DFT results

Within rVV10, monoclinic V₂PtS₄Se₂ (C2/m) is found to have an average volume per atom of 20 Å3/atom.

hexagonal ScHf₃Zr₂ intermetallic (P6̄2m) was studied in r2SCAN, where its average volume per atom equals 23 Å3/atom.

Within PET-OMat-S (machine-learned potential), KGdTe2 (R-3m) (+0.8% uniaxial strain along [0001]) is found to have an average volume per atom of 37 Å3/atom. When unstrained KGdTe2 (R-3m) is measured, the volume is 35.66 Å³/atom (diffraction).

RbNbO3 (P4mm) was studied in PBEsol, where its average volume per atom equals 16 Å3/atom. As measured, RbNbO3 (P-1) has a volume of 17.27 Å³/atom (diffraction).

Within r2SCAN, Be4Te3O (P-43m) is found to have an average volume per atom of 18 Å3/atom.

tetragonal Co₂NiPt₂Cu intermetallic (I4/mmm) was studied in EAM (force field), where its average volume per atom equals 12 Å3/atom.

tetragonal calcium tin sulfide (CaSnS₂) (P4/mmm) (+1.5% biaxial strain in the (001) plane) was studied in B3LYP, where its average volume per atom equals 26 Å3/atom.

tetragonal Na₂GeMoN₄ (I4̄) (-1.6% uniaxial strain along [001]) was studied in PET-OMat-S+D3(BJ) (machine-learned potential), where its average volume per atom equals 14 Å3/atom.

Within PBEsol, Cs2BaMg2S4 (C2/m) is found to have an average volume per atom of 31 Å3/atom.

Sr2ScSbO6 (I4/m) was studied in PBEsol, where its average volume per atom equals 13 Å3/atom.

orthorhombic Lu₂Sc₂S₄BrCl₃ (Fmm2) was studied in SCAN+rVV10, where its average volume per atom equals 25 Å3/atom.

Within r2SCAN, AuZnGa (P-62m) is found to have an average volume per atom of 17 Å3/atom.

Within rMS-RPBEl, Nb3TaMo4 (P4/mmm) is found to have an average volume per atom of 17 Å3/atom.

Within LDA, triclinic BiSb₃P₄S₄ (P1) is found to have an average volume per atom of 24 Å3/atom.

orthorhombic indium gallium aluminum arsenide (In₃Ga₂AlAs₆) (Pmm2) was studied in PBEsol, where its average volume per atom equals 25 Å3/atom.

tetragonal SrCaNb₂N₂O₄ (I4mm) was studied in HSE06, where its average volume per atom equals 14 Å3/atom.

Within MACE-MPA-0 (machine-learned potential), tetragonal W₂SO₅ (P4mm) (+1% biaxial strain in the (110) plane) (remark: doubtful: it relaxed to a cell whose proportions differ from the given one's by over 8%) is found to have an average volume per atom of 23 Å3/atom.

tetragonal Rh₂ZnIn intermetallic (P4/mmm) was studied in HISS, where its average volume per atom equals 15 Å3/atom.

Within MACE-MPA-0 (machine-learned potential), delafossite YCuO2 (R-3m) is found to have an average volume per atom of 16 Å3/atom.

Within PBEsol, rutile PbO₂ (+2.4% biaxial strain in the (100) plane) is found to have an average volume per atom of 14 Å3/atom. As measured, unstrained PbO2 (P42/mnm) has a volume of 13.87 Å³/atom (diffraction).

monoclinic InGa₂BN₄ (Pm) was studied in HSE06, where its average volume per atom equals 11 Å3/atom.

K2MgC2O6 (R-3m) was studied in vdW-DF3-opt2, where its average volume per atom equals 12 Å3/atom.

orthorhombic IrRh₂Al₃ intermetallic (Cmmm) was studied in r2SCAN+rVV10, where its average volume per atom equals 13 Å3/atom.

Within PBEsol, D022 VPt3 (I4/mmm) (+1% biaxial strain in the (100) plane) is found to have an average volume per atom of 15 Å3/atom. Experiment gives unstrained VPt3 (I4/mmm) a volume of 14.36 Å³/atom (diffraction).